Computed values

| Formula | Symmetry | Case | Functional | Result | measured |
|---|---|---|---|---|---|
| beta-cristobalite-type GeO₂ | I4̄2d | - | PBEsol | εs 5.2 | GeO2 (P42/mnm): static permittivity 14.5 (single crystal, in the basal plane, infrared reflectance) |
| MgSiO3 | C2/m | +0.75% uniaxial strain along [010] | PBEsol | reciprocal of the direction-averaged inverse hole effective mass 2.586 m_e; strain energy 0.531 meV/atom; uniaxial tensile stress (negative in compression) 2.233 GPa | - |
| HfGeTi₂O₈ | P2 | - | PBE | formation energy from the elements -2.76 eV atom⁻¹ | - |
| InGa2Sb2As | Cm | - | PBEsol | formation energy from the elements -0.13 eV atom⁻¹ | - |